{"compound": "MoAs", "space_group": "P63/mmc", "method": "LDA", "density of states within about 0.2 eV of the Fermi level [states/eV per atom]": 0.509}
{"compound": "HfVSe4", "space_group": "Pc", "method": "r2SCAN", "magnetic moment [μB/atom]": 0.17}
{"compound": "Cs4TiGeCl12", "space_group": "R-3m", "method": "PBEsol", "remark": "without LO-TO splitting", "highest zone-center phonon [cm-1]": 356}
{"compound": "SrFeO2", "space_group": "P4/mmm", "system": "collinear AFM, moments changing sign from one (110) plane to the next", "method": "LDA", "volume [Å³/atom]": 12.2, "experimental value": "SrFeO2 (P4/mmm): volume = 13.84 Å³/atom (diffraction)"}
{"compound": "Sr2InPO6", "space_group": "Fm-3m", "method": "PBE+D2", "theoretical band gap [eV]": 1.26}
{"compound": "GaAl2N2P", "space_group": "P21", "system": "uniaxially strained by +3% along [100], zero transverse strain", "method": "PBE", "mean distance to the nearest neighbour [Å]": 2.027, "shortest distance from P to its first shell of neighbours [Å]": 2.365, "longest distance from P to its first shell of neighbours [Å]": 2.388}
{"compound": "ordered MgZr0.5Ti0.5O3", "space_group": "Amm2", "method": "PBEsol", "electron effective mass [m_e]": 0.52}
{"compound": "MgZn2O3", "space_group": "P3m1", "method": "rSCAN", "remark": "doubtful", "hole mass (harmonic mean over directions) [m_e]": 0.759}
{"compound": "ScTaNb2Mn2", "space_group": "Imm2", "system": "(001) in-plane biaxial strain of -1%", "method": "RPBE", "density of states within about 0.2 eV of the Fermi level [states/eV per atom]": 0.703}
{"compound": "β-CsCl", "system": "uniaxially strained by -1% along [111]", "method": "PBE", "energy relative to the unstrained cell [meV/atom]": 0.142, "uniaxial stress, positive in tension [GPa]": -0.131}
{"compound": "Er2V3Sn5", "space_group": "Cmc21", "method": "PBE", "lattice constant a [Å]": 4.344, "lattice constant b [Å]": 27.22, "lattice constant c [Å]": 7.622}
{"compound": "CoAg3", "space_group": "P-6m2", "system": "(0001) in-plane biaxial strain of -1%", "method": "MACE-MPA-0 (machine-learned potential)", "energy relative to the unstrained cell [meV/atom]": 2.302, "mean in-plane stress, positive in tension [GPa]": -2.322}
{"compound": "InSe", "space_group": "I4/mcm", "system": "cell parameters taken from InTe", "method": "PBE", "lowest optical phonon at the zone centre (negative if imaginary) [cm⁻¹]": -41.39}
{"compound": "In5Ga2P4As3", "space_group": "R3m", "method": "GFN1-xTB (tight binding)", "elastic constant C44 [GPa]": 15.79}
{"compound": "Au3Cu5Sn8", "space_group": "P-3m1", "method": "SevenNet-0 (machine-learned potential)", "lowest optical phonon at the zone centre (negative if imaginary) [cm⁻¹]": 22.66}
{"compound": "SrSnBi2", "space_group": "I4/mmm", "system": "-1.6% uniaxial strain along [110]", "method": "PBEsol", "mean transverse strain [%]": 0.522}
{"compound": "GeSi2C2Sn", "space_group": "Cm", "system": "+0.5% uniaxial strain along [010]", "method": "optB88-vdW", "density of states within about 0.2 eV of the Fermi level [states/eV per atom]": 0.055}
{"compound": "Ni3Al", "space_group": "Fm-3m", "system": "P = 3 GPa", "method": "LDA", "volume [Å³/atom]": 10.5}
{"compound": "Sr2HfRuO6", "space_group": "I4/m", "system": "+2% biaxial strain in the (001) plane", "method": "r2SCAN", "density of states within about 0.2 eV of the Fermi level [states/eV per atom]": 0.266, "spin polarisation near the Fermi level [%]": -100, "largest spin moment on one atom [μB]": 1.482}
{"compound": "SrRuO3", "space_group": "I4/mcm", "method": "r2SCAN", "magnetic moment [μB/atom]": 0.40, "experimental value": "SrRuO3 (perovskite): saturation moment per atom = 0.32 μB (approximate, ground state)"}
{"compound": "ordered Hg0.5Mg0.5S0.75Se0.25", "space_group": "P3m1", "method": "mBJ", "electron effective mass [m_e]": 0.22}
{"compound": "In2RuFeO6", "space_group": "R3", "method": "MACE-MPA-0 (machine-learned potential)", "volume [Å³/atom]": 12.1}
{"compound": "Mo3ReS7Se", "space_group": "P3m1", "system": "ε_biax = +2% in the (0001) plane, all other strains zero", "method": "PBE+D3(BJ)", "magnetic moment [μB/atom]": 0.04}
{"compound": "Ta2NbP3", "space_group": "P-62m", "method": "RPBE", "remark": "doubtful: it includes the strain energy of another functional's geometry", "formation energy [eV/atom]": -0.92}